Simulation summary

RbIn4 (I4/mmm, no. 139) by HSE06 (remark: without LO-TO splitting) -> highest zone-center phonon frequency 152 cm⁻¹
Sn5SSe4 (C2/m, no. 12) by HSE12s -> volume 26.6 Å³ per atom
K4ICl7 (P1) by r2SCAN (remark: doubtful) -> hole mass (harmonic mean over directions) 0.939 m_e
half-Heusler LiMgP (F-43m, no. 216) by r2SCAN -> computed smallest direct gap 3.183 eV
Ca2Cu3Si (R-3m, no. 166), same cell size and shape as Ca2Ir3Si by HSE06 -> computed band gap 0.00 eV
WMo8 (I4/mmm, no. 139), (100)-plane biaxial strain: +3.6% by AM05 -> computed band gap 0.00 eV
CeTaSbO (P4/nmm) by TM -> density of states within about 0.2 eV of the Fermi level 0.933 states/eV per atom, spin polarisation near the Fermi level 90.30 %, largest spin moment on one atom 0.646 μB
SrGa2Ge2 (P-3m1, no. 164) by r2SCAN -> resistivity times mean free path, ρλ (along c) 78.75 10⁻¹⁶ Ω m²
ZrS (zirconium monosulfide) (Cmcm, no. 63) by r2SCAN -> formation energy -1.78 eV per atom
Ta2CrFe (P4/mmm, no. 123) by BEEF-vdW (remark: without LO-TO splitting) -> highest zone-center phonon frequency 294 cm⁻¹
BaCa8As6 (R-3), on the lattice of BaSr8As6 by PBEsol -> computed band gap 0.58 eV
Ca3AlO (Pm-3m, no. 221) by HSE03 -> density of states within about 0.2 eV of the Fermi level 0.546 states/eV per atom
Ga2SeS (P3m1), +1.5% uniaxial strain along [1-100], other dimensions held by rVV10 -> lowest optical phonon at the zone centre (negative if imaginary) 20.05 cm⁻¹
LiPdP (F-43m, no. 216) by rMS-RPBEl -> formation energy -0.45 eV per atom
BaNiGa (P63/mmc, no. 194) by PBEsol+DMFT -> largest lasting moment of a d shell in the paramagnet 0.073 μB, largest instantaneous moment of a d shell 0.967 μB, mass enhancement of the quasiparticles 1.163
TaCuAl (Imma, no. 74) by optB88-vdW -> density of states within about 0.2 eV of the Fermi level 0.527 states/eV per atom
Zr2AgZn6 (P6/mmm, no. 191) by rev-vdW-DF2 -> density of states within about 0.2 eV of the Fermi level 0.582 states/eV per atom
TiCu2 (Fd-3m, no. 227) by HSEsol -> density of states within about 0.2 eV of the Fermi level 0.444 states/eV per atom, spin polarisation near the Fermi level -6.85 %, largest spin moment on one atom 1.674 μB
In2PdNi (P4/mmm, no. 123) by r²SCAN+SOC -> computed band gap 0.00 eV
YCuAg (Cmcm, no. 63) by HSE06 -> formation energy -0.25 eV per atom
Hg5S4Te (I-4m2, no. 119) by SevenNet-0 (machine-learned potential) -> bulk modulus 44 GPa
TaW2Mo (Immm, no. 71) by HSEsol -> computed band gap 0.00 eV
antiperovskite Lu3InN by PBEsol -> density of states within about 0.2 eV of the Fermi level 0.363 states/eV per atom, Drude plasma energy (mean over directions) 3.397 eV, resistivity times mean free path, ρλ (mean over directions) 20.97 10⁻¹⁶ Ω m²
Mg2V2O7 (magnesium pyrovanadate) (P-1, no. 2), -0.8% uniaxial strain parallel to [100] by PBEsol -> static dielectric constant 12.6 [lab value: unstrained Mg2V2O7 (P-1): static permittivity 10.5 (polycrystal, microwave dielectric measurement)]